DFT-PBEsol run on ordered InP₀.₄As₀.₆ [Cm, #8], neutral V_In (site 5 of 5), 30 atoms/cell (remark: doubtful) finished: net spin moment of the cell = 1 μB
SevenNet-0+D3(BJ) (machine-learned potential) run on rock-salt rubidium hydride finished: volume = 27 Å³ per atom [observed: volume 27.35 Å³/atom (298 K, diffraction)]